DFT (PBEsol) gives BaSrZrSnO6 (P4/nmm) a volume of 14 Å³/atom.
DFT-LDA gives 2H-SiGe (biaxial ε_∥ = +3%, (0001) plane) (remark: without LO-TO splitting) an ω_max(Γ) of 377 1/cm. When Si0.5Ge0.5 (diamond-type random alloy, Fd-3m) is measured, the highest zone-centre phonon is 490 cm⁻¹ (film, 300 K, Raman scattering).
DFT (PBE) predicts that In2Bi (Fd-3m) has a volume of 30 Å³/atom.
PBE+D3(BJ) predicts that NbWMo2S8 (Pmm2) (-2% uniaxial strain along [100]) has a total energy per atom referenced to zero strain of 5.091 meV atom⁻¹ and a σ (uniaxial, tension positive) of -4.565 GPa.
HSE06@PBE predicts that monoclinic HfO2 (P21/c) (biaxial ε_∥ = -0.75%, (001) plane) has a calculated band-gap energy of 5.9 eV. In experiments on unstrained HfO2 (monoclinic, P21/c), the band gap is 5.7 eV.
PBE0 predicts that In8SeSTe6 (Cmm2) (+1% uniaxial strain parallel to [001]) has a calculated smallest valence-to-conduction band gap at the same k-point of 1.155 eV.
r2SCAN meta-GGA gives Si2GeO6 (C222) (at p = 5 GPa) an electron band mass of 0.54 mₑ.
MACE-MPA-0 (machine-learned potential) gives orthorhombic NiGe (Pnma) (-1.2% biaxial strain in the (001) plane) a volume of 14 Å³/atom. Experimentally, unstrained NiGe (Pnma) has a volume of 13.40 Å³/atom (diffraction).
HSE06@PBE predicts that Sn3N4 (P31c) has a calculated band-gap energy of 1.2 eV. As measured, Sn3N4 (γ, spinel, Fd-3m) has a band gap of 1.6 eV (direct, approximate).
SCAN predicts that HfMoN2 (P3m1) has a density of states within about 0.4 eV of the Fermi energy of 0.348 states/eV per atom.
MS2 predicts that CuBiOTe (P4/nmm) (biaxial ε_∥ = +0.5%, (001) plane) (remark: doubtful) has a density of states within about 0.2 eV of the Fermi energy of 0.071 states/eV per atom.
DFT (PBEsol) gives Hf2NiCu (Amm2) (+1% biaxial strain in the (001) plane) (remark: doubtful) an out-of-plane strain ε_⊥ for the (001) orientation of -0.986 %.
DFT (PBEsol) predicts that ZnSnO2 (Pm) has a volume of 15 Å³/atom.
DFT (PBE) gives ZnTiCTe (R3m) (remark: doubtful) a density of states within about 0.2 eV of the Fermi energy of 0.125 states/eV per atom.
DFT-LDA predicts that Sr4SiIBr3 (P-43m) has a density of 3.446 g/cm³, an average nearest-neighbor distance ⟨d_NN⟩ of 3.040 Å, a unit-cell parameter a of 7.108 Å and a Sr-site bond length averaged over the 5 nearest neighbours of 3.102 Å.
SevenNet-0 (machine-learned potential) gives Ca2ZrTiO6 (P4/mmm) a lowest q = 0 optical phonon frequency ν_opt (minus sign if imaginary) of -214.7 1/cm.
PBE+U gives spinel ZnCo2O4 a net magnetic moment μ of 0.0 Bohr magnetons per atom.
DFT (PBE) gives ZrCrO2 (P-6) a net magnetic moment μ of 0.6 Bohr magnetons per atom.
DFT (PBEsol) predicts that Co2Ni (I4/mcm) has a density of states within about 0.2 eV of the Fermi energy of 1.146 states/eV per atom, a spin polarisation in the vicinity of the Fermi level of -73.42 % and a highest spin moment of any atom of 1.790 μB.
DFT (PBEsol) predicts that perovskite MgGeO3 (Pnma) has a lowest q = 0 optical phonon frequency ν_opt (minus sign if imaginary) of -65.12 1/cm, a mean electronic dielectric constant ε_∞ of 4.027 and an isotropically averaged refractive index n(λ → ∞) of 2.007. When MgGeO3 (phase not stated) is measured, the refractive index is 1.741 (at 589 nm, least principal value).
LAK predicts that SrPbHf2O6 (Pmm2) has a volume of 14 Å³/atom.
DFT (PBEsol) gives MoTaNbC3 (P3m1) an enthalpy of formation of -0.4 eV atom⁻¹.
DFT (PBE) gives Ta5Ge3 (I4/mcm) (biaxial ε_∥ = +1.2%, (001) plane) a calculated band-gap energy of 0.0 eV. In the lab, unstrained Ta5Ge3 (α, I4/mcm) shows a band gap of 0 eV (metallic, no gap).
DFT (PBE) predicts that HfV (Pm-3m) (remark: not the ground state) has a density of 10.40 g/cm³, an average nearest-neighbor distance ⟨d_NN⟩ of 2.876 Å, a unit-cell parameter a of 3.321 Å and a Hf-site bond length averaged over the 8 nearest neighbours of 2.876 Å.
LAK predicts that Cd2SSe (P4/mmm) (at 2 GPa) has a calculated band-gap energy of 0.4 eV.
non-SCC DFTB (tight binding) predicts that B1 SiC (biaxial ε_∥ = +3%, (001) plane) has a total energy per atom referenced to zero strain of 85.37 meV atom⁻¹ and a mean biaxial stress (tension positive) of 36.05 GPa.
DFT (PBEsol) predicts that InAgO (Cmme) has a density of states within about 0.4 eV of the Fermi energy of 0.134 states/eV per atom.
BLYP gives SiC3O8 (C2) a calculated band-gap energy of 6.8 eV.
r2SCAN meta-GGA predicts that ZrBeSi (P63/mmc) has a unit-cell parameter a of 3.727 Å, a length of lattice vector c of 7.249 Å, a density of 4.888 g/cm³, an average nearest-neighbor distance ⟨d_NN⟩ of 2.372 Å, a shortest Zr nearest-neighbour distance of 2.813 Å and a maximum distance from Zr to its first-shell neighbors of 2.813 Å. Experiment gives ZrBeSi (P63/mmc) a = 3.71, c = 7.19 Å (filled NiAs type, X-ray diffraction) and a density of 4.95 g/cm³ (filled NiAs type, X-ray diffraction).
GFN1-xTB (tight binding) predicts that SnSi3C2Ge2 (Pm) (+4.5% shear strain between [001] and [010]) has a density of states within about 0.2 eV of the Fermi energy of 0.258 states/eV per atom, a total energy per atom referenced to zero strain of 9.720 meV atom⁻¹ and a shear stress τ of 2.018 GPa.
DFT-LDA gives WMoS4 (P-6m2) a directionally averaged hole effective mass (harmonic mean) of 0.671 mₑ.
DFT-LDA predicts that InGa2N3 (P3m1) has a calculated band-gap energy of 0.4 eV.